Calculations on PdRuHf₂P₂ (P4̄m2) with PET-OMat-S (machine-learned potential) yield a lowest Γ-point phonon frequency excluding acoustic modes (imaginary reported as negative) of 95.39 cm-1. With LDA, we obtain for PbCsBr₃ (Cmcm) (remark: doubtful: it includes the strain energy of another functional's geometry) a formation energy per atom of -1.5 eV/atom. Calculations on Cr2Mn3Al (P4/mmm) (at 10 GPa) with LDA yield a DOS within ~0.2 eV of EF of 0.697 states/eV per atom. Calculations on AlAu₂Cu₅ (I4/mmm) with r2SCAN+SOC yield a formation energy per atom of -0.1 eV/atom. With PET-OMat-S (machine-learned potential), we obtain for Cu₆RuNi (P4/mmm) a formation energy per atom of 0.2 eV/atom. With PBEsol, we obtain for rock-salt InN (-1.6% biaxial strain parallel to (001)) (remark: without LO-TO splitting) an ω_max(Γ) of 333 cm-1. Experiment gives InN (F-43m) a highest zone-centre phonon of 457 cm⁻¹ (film, Raman scattering). With PBEsol, we obtain for PbCoFe (P6₃/mmc) an atomic volume of 15 Å³ per atom. Calculations on ordered Cd₀.₂₅Zn₀.₇₅Se₀.₇₅Te₀.₂₅ (R3m) (at the lattice parameters of MgZn₃Se₃Te) with SOGGA yield a directionally averaged hole effective mass (harmonic mean) of 0.202 m0. With PBEsol, we obtain for Sb₃Ga₃P₂As₄ (P3m1) a DOS within ~0.4 eV of EF of 0.321 states/eV per atom. With PET-MAD-S 1.6 (machine-learned potential), we obtain for CdAg₂SiSe₄ (I4̄2m) a formation energy per atom of -0.4 eV/atom. Calculations on ordered In₀.₆Ga₀.₄N (I4̄m2) with PBEsol yield an atomic volume of 14 Å³ per atom. With rev-vdW-DF2, we obtain for Ti₂SnS₂Se₄ (P3m1) a formation energy per atom of -0.9 eV/atom. With r2SCAN, we obtain for Al₅Ru₆Si (Cmmm) an atomic volume of 13 Å³ per atom. Calculations on InF3 (R-3c) (-0.75% biaxial strain in the (0001) plane) with optB88-vdW yield an atomic volume of 14 Å³ per atom. Measurements on unstrained InF3 (R-3c) find a volume of 15.19 Å³/atom (diffraction). With BEEF-vdW, we obtain for Ga₃Ni₄Ti (I4/mmm) a formation energy per atom of -0.4 eV/atom. Calculations on ordered Hf₀.₅Zr₀.₅Sb₀.₅As₀.₅ (P6₃mc) with r2SCAN yield a theoretical energy band gap of 0.0 eV. With PET-OMat-S+D3(BJ) (machine-learned potential), we obtain for C₂₂H₁₂N₂O₂S (P1̄) (at p = 3 GPa) (remark: without LO-TO splitting) an ω_max(Γ) of 3204 cm-1. Calculations on In₃Ni₄Ti (I4/mmm) with r2SCAN-L yield a theoretical energy band gap of 0.0 eV. Calculations on Sc4CoCu3 (P4/mmm) (-1.2% biaxial strain in the (001) plane) with PBEsol yield a lattice parameter along the a axis of 3.124 Å, a cell parameter along the c axis of 13.07 Å, a calculated density of 5.593 g/cc, a nearest-neighbor distance averaged over all atoms of 2.732 Å, a d_min(Co–first shell) of 2.681 Å and a largest Co–ligand distance in the first coordination shell of 2.681 Å. Calculations on alpha-SrSiO₃ (C2/c) (-1.5% biaxial strain parallel to (010)) with rigid-ion Morse (force field) yield a strain energy of 2.029 meV/atom and an average of the two in-plane principal stresses (tension taken as positive) of -1.422 GPa. Calculations on Sc4ZrN5 (I4/m) (on the lattice of Y4ZrN5) with PBEsol yield an incompressibility of 85 GPa. With PBEsol, we obtain for Ti₂VSi₃C₆ (P3m1) (uniaxial strain ∥ [112̄0]: +2%, transverse dimensions constant) a DOS within ~0.4 eV of EF of 0.318 states/eV per atom, a strain energy of 4.833 meV/atom and a σ_uniaxial (tensile > 0) of 6.796 GPa. Calculations on CrZr₄N₅ (R3̄m) with PBEsol yield an atomic volume of 11 Å³ per atom. With PET-OMat-S (machine-learned potential), we obtain for IrV₇ (I4/mmm) a formation energy per atom of -0.3 eV/atom.